r²SCAN run on cubic ThPaTc2 (Fm-3m, no. 225) finished: formation energy = -0.06 eV/atom
r²SCAN run on rhombohedral Y2SI (R-3m, no. 166) finished: formation energy = -1.54 eV/atom
r²SCAN run on monoclinic LiHg2ScO4 (C2/m, no. 12) finished: formation energy = -1.77 eV/atom
r2SCAN+D4 run on orthorhombic Cu2ZnBr2Cl2 (Fmm2, no. 42) finished: formation energy = -0.77 eV/atom
r2SCAN+rVV10 run on trigonal KNaSiF6 (potassium sodium hexafluorosilicate) (P312, no. 149) finished: formation energy = -3.39 eV/atom
r2SCAN+rVV10 run on orthorhombic KNa2NiSi3 (Cmcm, no. 63) finished: formation energy = -0.10 eV/atom
r²SCAN run on rhombohedral MgPbSn (R3m, no. 160) finished: formation energy = -0.03 eV/atom
r2SCAN+rVV10 run on orthorhombic Ta3O7F (Cmm2, no. 35) finished: formation energy = -3.20 eV/atom
r²SCAN run on rhombohedral SnNbO3 (R3m, no. 160) finished: formation energy = -2.05 eV/atom
r²SCAN run on monoclinic LaCuS2 (P21/c, no. 14) finished: formation energy = -1.69 eV/atom
r2SCAN+D4 run on trigonal CuI (cuprous iodide) (P3m1, no. 156) finished: formation energy = -0.17 eV/atom [measured: CuI (F-43m): formation enthalpy -67.77 kJ/mol (powder, 298.15 K, assessed thermochemical data)]
r²SCAN run on cubic Na14F13 (Fm-3m, no. 225) finished: formation energy = -2.76 eV/atom
optB86b-vdW run on Ta2NbS6 (P-31m) finished: formation energy = -1.11 eV/atom
r²SCAN run on Zn2Al2O5 (P21) finished: formation energy = -2.51 eV/atom
r²SCAN run on tetragonal RhCd2 (P4/mmm, no. 123) finished: formation energy = -0.19 eV/atom
r²SCAN run on triclinic Sr3Au2O6 (P1, no. 1) finished: formation energy = -1.76 eV/atom
r²SCAN run on monoclinic KNaPb2O3 (C2, no. 5) finished: formation energy = -1.38 eV/atom
r2SCAN+rVV10 run on orthorhombic lithium magnesium nitride finished: formation energy = -0.81 eV/atom
r2SCAN+rVV10 run on cubic La3GaCl3 (Pm-3m, no. 221) finished: formation energy = -1.91 eV/atom
r2SCAN+rVV10 run on tetragonal Rb2CdSnTe4 (I-42m, no. 121) finished: formation energy = -0.80 eV/atom
r²SCAN run on tetragonal KF3 (P4/mbm, no. 127) finished: formation energy = -1.55 eV/atom
vdW-DF3-opt2 run on hexagonal InNbTe2 (P-6m2, no. 187) finished: formation energy = -0.32 eV/atom
r2SCAN+rVV10 run on cubic LiSr2AgH6 (Fm-3m, no. 225) finished: formation energy = -0.44 eV/atom
r2SCAN+rVV10 run on orthorhombic Ag2ZnCl4 (Pmn21, no. 31) finished: formation energy = -0.96 eV/atom
GGA-PBE run on Zr2AlN MAX phase finished: formation energy = -1.10 eV/atom
r²SCAN run on YSc2Te3 (P63/mmc) finished: formation energy = -1.38 eV/atom
r²SCAN run on orthorhombic Sc3FeC4 (Immm, no. 71) finished: formation energy = -0.50 eV/atom
r²SCAN run on tetragonal NaGaO2 (sodium gallate) (I-42d, no. 122) finished: formation energy = -2.05 eV/atom
r²SCAN run on cubic LiIr2Sb (Fm-3m, no. 225) finished: formation energy = -0.26 eV/atom
r²SCAN run on trigonal SnF2 (tin(II) fluoride) (P-3m1, no. 164) finished: formation energy = -2.19 eV/atom [measured: SnF2 (monoclinic, C2/c): formation enthalpy -649 kJ/mol]
r²SCAN run on rhombohedral CaCO3 (calcium carbonate) (R3m, no. 160) finished: formation energy = -2.38 eV/atom [measured: CaCO3 (calcite, R-3c): formation enthalpy -1206.9 kJ/mol (298 K)]
GGA-PBEsol run on trigonal Na2SrHgSb2 (P3m1, no. 156) finished: formation energy = -0.55 eV/atom